First-principles data

PET-OMAD-S (machine-learned potential) run on trigonal ZrSiC2 (P3m1) finished: volume = 13.2 Å³/atom
PET-OMAD-S (machine-learned potential) run on orthorhombic In3BP2As2 (Pmm2) finished: elastic Debye temperature = 297.3 K
r²SCAN run on Ta6CN2 (P312), +1.6% biaxial strain in the (10-10) plane, other dimensions held finished: density of states within about 0.2 eV of the Fermi level = 0.296 states/eV per atom, energy relative to the unstrained cell = 14.41 meV/atom, mean in-plane stress, positive in tension = 10.40 GPa
PBE run on cubic Mg2Ni (Fm-3m) finished: density = 3.080 g/cm³, mean distance to the nearest neighbour = 2.658 Å, lattice constant a = 6.139 Å, shortest distance from Ni to another atom = 2.658 Å; vs measured: Mg2Ni (hexagonal, P6222): density = 3.43 g/cm³ (calculated from unit cell)
PET-OMat-S (machine-learned potential) run on orthorhombic NbW (Cmmm), uniaxial strain ε = +0.75% along [010] finished: volume = 17.1 Å³/atom
RPBE run on hexagonal TiSb (titanium monoantimonide) (P6_3/mmc) finished: calculated band gap = 0.00 eV
PBEsol run on trigonal ordered W0.5Mo0.5Al5 (P312), external pressure of 4 GPa finished: density of states within about 0.4 eV of the Fermi level = 0.184 states/eV per atom
PET-MAD-S 1.6+D3(BJ) (machine-learned potential) run on 2H β-gallium selenide, +0.8% (0001) biaxial strain finished: volume = 24.7 Å³/atom; vs measured: unstrained GaSe (P63/mmc): volume = 24.24 Å³/atom (diffraction)
LAK run on tetragonal FeMn3Zn4 (P4/mmm) finished: net moment = 1.58 μB/atom
PBE run on CoPtCu (I4mm) finished: volume = 13.0 Å³/atom
PBEsol run on trigonal ordered Ge0.5Si0.5O2 (P321), -2% (0001) biaxial strain finished: mean electron mass = 0.56 m_e
PBEsol run on rock-salt PbTe (Fm-3m) finished: bulk modulus = 45 GPa; vs measured: bulk modulus = 41 GPa (cubic, polycrystal, 293 K)
rev-vdW-DF2 run on HfPd4Te5Se5 (P3m1) finished: density of states within about 0.4 eV of the Fermi level = 0.438 states/eV per atom
PBE+D3(BJ) run on TiSnS4 (P-3m1) finished: lowest optical phonon at the zone centre (negative if imaginary) = 32.39 cm⁻¹
SevenNet-0 (machine-learned potential) run on tetragonal Sc2PbSnO6 (P4/mmm) finished: volume = 13.7 Å³/atom
PBE run on monoclinic PbSi3C3Sn (Cm) finished: calculated band gap = 0.00 eV
rev-vdW-DF2 run on monoclinic NbWS4 (Cm), keeping the NbWSe4 lattice finished: calculated band gap = 0.00 eV
PBE run on NaLiTiCoO4 (Cm), +1.5% shear strain between [001] and [010] (remark: doubtful) finished: net moment = 0.38 μB/atom
vdW-DF-cx run on tetragonal ordered CdS0.5Se0.5 (P-4m2), +1.5% (001) biaxial strain finished: lowest optical phonon at the zone centre (negative if imaginary) = 40.77 cm⁻¹
PBE run on orthorhombic Al2TaNbO8 (Pnc2) finished: hole mass (harmonic mean over directions) = 1.464 m_e
SevenNet-0 (machine-learned potential) run on orthorhombic NbZr2GeO8 (Pmm2) finished: volume = 11.6 Å³/atom
PBEsol run on Hf3Nb2N5 (R-3m) finished: density of states within about 0.2 eV of the Fermi level = 0.347 states/eV per atom
revTPSS run on trigonal ZnPb2WO5 (P3m1) (remark: doubtful: it includes the strain energy of another functional's geometry) finished: energy of formation = -0.97 eV/atom
LAK run on lonsdaleite germanium (remark: without LO-TO splitting) finished: top optical phonon = 292 cm-1; vs measured: highest zone-centre phonon = 299 cm⁻¹ (4-layer polytype, powder, Raman)
PBE+U run on Ba3GdRhO6 (R-3c) finished: net moment = 0.64 μB/atom
PBE run on trigonal Ta2Si3C5 (P3m1), uniaxial strain ε = +0.75% along [0001] finished: lattice constant a = 3.192 Å, lattice constant c = 13.66 Å, density = 6.970 g/cm³, mean distance to the nearest neighbour = 1.964 Å, shortest distance from Ta to its first shell of neighbours = 2.040 Å, longest distance from Ta to its first shell of neighbours = 2.179 Å
r²SCAN+rVV10 run on trigonal TiMoSTe3 (P3m1) (remark: doubtful: it includes the strain energy of another functional's geometry) finished: energy of formation = -0.70 eV/atom
PBE+D3(BJ) run on trigonal ReSeTe (P-3m1) finished: elastic constant C33 = 65.94 GPa, elastic constant C44 = 15.37 GPa, Poisson's ratio (Hill average) = 0.283
HSE06 run on LiInCl4, sheet finished: ionization energy = 9.06 eV
PBEsol run on orthorhombic ordered CdSe0.5Te0.5 (Pmc2_1) finished: density = 5.751 g/cm³, mean distance to the nearest neighbour = 2.685 Å, lattice constant a = 4.454 Å, lattice constant b = 7.685 Å, lattice constant c = 7.279 Å, mean distance from the Cd site to its 6 nearest neighbours = 3.246 Å
PBEsol run on hexagonal CoSe (cobalt(II) selenide) (P6_3/mmc), uniaxial strain ε = +1.5% along [0001] finished: lattice constant a = 3.538 Å, lattice constant c = 5.191 Å, density = 8.137 g/cm³, mean distance to the nearest neighbour = 2.420 Å, shortest distance from Co to its first shell of neighbours = 2.420 Å, longest distance from Co to its first shell of neighbours = 2.596 Å; vs measured: unstrained CoSe (NiAs type, P63/mmc): a = 3.61, c = 5.28 Å (composition may deviate from nominal), density = 7.65 g/cm³
PBE+SOC run on MoReS4, isolated sheet finished: work function = 4.50 eV